PET-MAD-S 1.6 (machine-learned potential) predicts that orthorhombic NbHfCN (space group Pmma) has a compression modulus of 240 GPa. HSE06 gives monoclinic Pd₂TlRbCs₂S₄ (space group Cm) (+3.38% shear strain between [001] and [010]) a calculated lowest direct bandgap of 2.322 eV. In experiments on InSb (F-43m) at ambient pressure, the band gap is 0.16 eV. HSE06 gives zinc-blende InSb (space group F-43m) (at 1 GPa) a calculated lowest direct bandgap of 0.443 eV. PET-OMat-S (machine-learned potential) gives rhombohedral Y₂VIr₃ intermetallic (space group R3̄m) a compression modulus of 168 GPa.